Simulation summary

## tungsten disulphide (space group P6_3/mmc), (0001) biaxial strain, ε = -2%
CHGNet 0.3.0+D3(BJ) (machine-learned potential) results
volume: 17.4 Å³/atom
lab value: unstrained WS2 (P63/mmc): volume 17.68 Å³/atom (diffraction)

## AlGaIn2Sb4 (space group Cm)
PET-OMat-S (machine-learned potential) results
volume: 33.2 Å³/atom

## ordered Ge0.1Si0.9 (space group I-4m2), -0.8% strain applied along the [100] axis
SevenNet-l3i5 (machine-learned potential) results
volume: 20.7 Å³/atom

## RuSrBaO4 (space group I4mm), (001) biaxial strain, ε = -4.5%
SevenNet-0 (machine-learned potential) results
volume: 14.3 Å³/atom

## InGaNSb (space group R3m), +0.8% biaxial strain in the (10-10) plane
GGA-PBEsol results
volume: 22.0 Å³/atom

## boron phosphide (space group P-6m2)
rev-vdW-DF2 results
volume: 15.9 Å³/atom
lab value: BP (F-43m): volume 11.77 Å³/atom (diffraction)

## copper indium oxide (space group P3m1), pressure: 4 GPa
GGA-PBE results
volume: 13.7 Å³/atom
lab value: CuInO2 (R-3m) at ambient pressure: volume 13.60 Å³/atom (diffraction)

## Zr2LaKO6 (space group I-42m), (001) biaxial strain, ε = +0.8%
GGA-PBE results
volume: 14.3 Å³/atom

## GaInAsSb (space group Pmm2), -1.5% strain applied along the [010] axis
PET-OMat-S (machine-learned potential) results
volume: 29.6 Å³/atom

## V3Ga3N8 (space group P-6)
MACE-MPA-0 (machine-learned potential) results
volume: 13.3 Å³/atom

## Pt6FeNi7 (space group P4/mmm)
PET-OMat-S (machine-learned potential) results
volume: 13.1 Å³/atom

## Cu2MgO3 (space group Cmc2_1)
MACE-MPA-0 (machine-learned potential) results
volume: 11.9 Å³/atom
lab value: Cu2MgO3 (Pmmn): volume 9.94 Å³/atom (diffraction)

## tellurium-I
optB88-vdW results
volume: 34.3 Å³/atom
lab value: volume 33.99 Å³/atom (diffraction)

## Sn2Hg4S5Te (space group P3m1)
GGA-PBE results
volume: 23.7 Å³/atom

## NiTiSb (space group F-43m)
GGA-PBEsol results
volume: 16.9 Å³/atom
lab value: volume 16.92 Å³/atom (diffraction)

## ordered In0.75Al0.25P (space group P3m1)
GGA-PBEsol results
volume: 24.0 Å³/atom